At the DD-RSH-CAM level, MoH3F3 (space group R3m) (at 4 GPa) shows a calculated lowest direct bandgap of 6.202 eV.
At the HSE level, CsNaBr₂ (space group P4/nmm, no. 129) ((001) in-plane biaxial strain of +0.75%) shows a calculated lowest direct bandgap of 5.213 eV, a strain energy of 0.350 meV/atom and an average in-plane stress (tensile positive) of 0.233 GPa.
At the HSE06+D3(BJ) level, In2Ga2S3Se (space group R3m) shows a calculated lowest direct bandgap of 1.757 eV and a reciprocal of the direction-averaged inverse hole effective mass of 0.367 m_0.
According to LDA, SrPb₂Se₃ (space group Immm, no. 71) has a calculated lowest direct bandgap of 1.197 eV.
At the rVV10 level, C10H8I2F2N2Pt (space group P-1) (at 0.5 GPa) shows a calculated lowest direct bandgap of 1.776 eV.
At the GW (G₀W₀@HSE06) level, InGa₅BP₇ (space group R3m, no. 160) shows a calculated lowest direct bandgap of 0.997 eV.
According to HSE06+D3(BJ), C₄H₃BrN₂ (space group P2₁/c, no. 14) has a calculated lowest direct bandgap of 4.512 eV.
At the HSE level, NaYPo₂ (space group R-3m, no. 166) shows a calculated lowest direct bandgap of 2.429 eV.
According to HSE, MgPb3S4 (space group C2/m) (+2% biaxial strain in the (001) plane) has a calculated lowest direct bandgap of 1.883 eV, a reciprocal of the direction-averaged inverse hole effective mass of 0.263 m_0, a strain energy of 5.698 meV/atom and an average in-plane stress (tensile positive) of 1.858 GPa.
At the CAM-B3LYP level, K₂TlAs (space group Amm2, no. 38) shows a calculated lowest direct bandgap of 2.916 eV.
According to HSE, Sc₂InGaN₄ (space group Ima2, no. 46) has a calculated lowest direct bandgap of 3.080 eV.
At the HSE06@PBE level, Ta2O5 (space group Cmmm) (started as Cmmm) shows a calculated lowest direct bandgap of 4.560 eV. As measured, Ta2O5 (Amm2) has a band gap of 4.0 eV (powder, diffuse reflectance).
According to HSE, Ca₂Ga₂O₅ (space group Ima2, no. 46) has a calculated lowest direct bandgap of 3.969 eV.
At the GW (G₀W₀@PBE) level, C₆H₆BFO₂ (space group P2₁/c, no. 14) ((010) in-plane biaxial strain of +2%) shows a calculated lowest direct bandgap of 6.455 eV.
At the GGA-PBEsol level, MgZn₄S₃Se₂ (space group I-4m2, no. 119) (at the lattice parameters of CdZn₄S₃Se₂) shows a calculated lowest direct bandgap of 1.819 eV.
According to r²SCAN, RbKCuP (space group P21/m) has a calculated lowest direct bandgap of 1.320 eV.
At the HSE06+D3 level, C22F14 (space group C2/m) shows a calculated lowest direct bandgap of 3.125 eV. In experiments on C22F14 (P21/c), the optical gap is 1.78 eV (film, spectroscopic ellipsometry).
At the DD-PBE0 level, orthorhombic perovskite PbZrO₃ (space group Pbam, no. 55) ((001) in-plane biaxial strain of +3%) shows a calculated lowest direct bandgap of 4.068 eV.
At the vdW-DF-C09 level, Zn₂HgP₆F₆ (space group C2/m, no. 12) shows a calculated lowest direct bandgap of 0.860 eV.
At the WC level, Sr₂TeSe₂ (space group I4/mmm, no. 139) (under 4 GPa pressure) shows a calculated lowest direct bandgap of 1.466 eV.
At the DD-RSH-CAM level, C₈H₁₈As₂O₄ (space group C2/m, no. 12) (under 2 GPa pressure) shows a calculated lowest direct bandgap of 7.467 eV.
According to evGW@r2SCAN, C₈H₁₀ClNO (space group P-1, no. 2) has a calculated lowest direct bandgap of 6.245 eV.
At the HSEsol level, LuBr3 (space group P63/m) shows a calculated lowest direct bandgap of 4.397 eV.
At the HSE06+D3 level, InGa₇Te₂Se₆ (space group P3m1, no. 156) (+2.4% biaxial strain in (0001), no Poisson relaxation) shows a calculated lowest direct bandgap of 0.826 eV, a strain energy of 9.458 meV/atom and an average in-plane stress (tensile positive) of 2.346 GPa.